Simulation summary

AgIO₃ (P6₃, no. 173) | PBE+D3(BJ) | calculated band gap 2.17 eV; vs experimental value: AgIO3 (Pca21): band gap 3.4 eV (approximate value)
ordered W₀.₅Mo₀.₅O₃ (Pmn2₁, no. 31), sheet, 2 ML | HSE06@PBE | calculated band gap 2.76 eV
ReSTe (F4̄3m, no. 216), (001)-oriented surface, 10.0 Å thick | r²SCAN | calculated band gap 0.00 eV
dhcp Al (P63/mmc), (10-10) surface, 4.9 Å film | LDA | calculated band gap 0.00 eV; vs experimental value: bulk Al (Fm-3m): band gap 0 eV (a metal, no gap)
GeAsSe (Pnna, no. 52), sheet, 3 ML | revPBE+D3(BJ) | calculated band gap 1.78 eV
NaBiSe2 (R3m), (11-20) surface, 7.4 Å film | HSE06@PBE | calculated band gap 2.16 eV
SbBr3 (C2/m), sheet, 1 layer | RPBE+D3 | calculated band gap 2.55 eV
Pd₃PtSe₄S₄ (P1̄, no. 2) | TPSS | calculated band gap 0.00 eV
4H-SnS₂, sheet, 2 ML | PBEsol+D3(BJ) | calculated band gap 1.38 eV; vs experimental value: bulk SnS2 (4-layer polytype, P63mc): band gap 2.22 eV (optical absorption)
NbSeTe (P3̄m1, no. 164), sheet, 3 ML | PBE+D3(BJ) | calculated band gap 0.00 eV
Hf2ZrTiN4Br4 (Fmm2) | LDA | calculated band gap 1.30 eV
ZnP₂, (001) film, around 14 angstroms thick, outermost phosphorus swapped out for antimony | AM05 | calculated band gap 1.29 eV
In₂S₃ (R3̄c, no. 167) | r²SCAN | calculated band gap 1.01 eV; vs experimental value: In2S3 (β, I41/amd): band gap 2.1 eV (indirect)
CoNiSi₄ (P4/mmm, no. 123) | BLYP | calculated band gap 0.00 eV
ordered Si₂.₅Ge₀.₅N₄ (R3̄m, no. 166) | HSE06@PBE | calculated band gap 3.63 eV
tetradymite-type Sb₂SeTe₂, sheet, 3 ML | HSE03 | calculated band gap 0.38 eV; vs experimental value: bulk Sb2SeTe2 (R-3m): band gap 0.34 eV (296 K, optical transmission)
PtTe (R3̄m, no. 166), (112̄0)-oriented surface, 7.9 Å thick | vdW-DF-C09 | calculated band gap 0.00 eV; vs experimental value: bulk PtTe (R-3m): band gap 0 eV (a metal, no gap)
Hf₂ZrS₆ (C2/m, no. 12), sheet, layer number N = 1 | GLLB-SC | calculated band gap 2.30 eV
MgO (Fm-3m) | GGA-PBEsol | calculated band gap 4.65 eV; vs experimental value: band gap 7.6 eV
LuAgSe₂ (P2₁2₁2₁, no. 19), (001)-oriented surface, 13.4 Å thick | HSE06@PBE | calculated band gap 2.29 eV
Ta₂CSe (Imm2, no. 44) | r²SCAN | calculated band gap 0.00 eV
WSeTe (P6₃mc, no. 186) | rev-vdW-DF2 | calculated band gap 0.78 eV
Ag2CO3 (P21/m), (001) surface, 4.9 Å film | HSE06@PBE | calculated band gap 2.90 eV; vs experimental value: bulk Ag2CO3 (monoclinic, P21/m): band gap 2.5 eV
wurtzite BeSe, (112̄0)-oriented surface, 14.6 Å thick | LDA | calculated band gap 2.97 eV; vs experimental value: bulk BeSe (F-43m): band gap 4.0 eV
body-centered tetragonal ZnO, (100)-oriented surface, 11.0 Å thick | GGA-PBEsol | calculated band gap 0.97 eV; vs experimental value: bulk ZnO (P63mc): band gap 3.2 eV (300 K)
Mg₃Zn₃TeSe₅ (P31m, no. 157) | HSE06@PBE | calculated band gap 2.67 eV
Sc₂Nb₂Al₃GaSb₄ (Cm, no. 8) | GGA-PBEsol | calculated band gap 0.00 eV
InGa₄As₄Sb (R3m, no. 160), (112̄0)-oriented surface, 6.2 Å thick | PBE+D3(BJ) | calculated band gap 0.21 eV
IrGa₃ (P4₂/mnm, no. 136) | r²SCAN (remark: doubtful: the gap is so narrow that the bands may be crossed or inverted) | calculated band gap 0.08 eV
AuMg₃ (P6₃/mmc, no. 194) | r²SCAN | calculated band gap 0.00 eV
NaBiCl₄ (C2/m, no. 12), sheet, layer number N = 1 | LDA | calculated band gap 2.67 eV
TiGe₂O₆ (C2, no. 5), (001)-oriented surface, 11.7 Å thick | optB88-vdW | calculated band gap 3.52 eV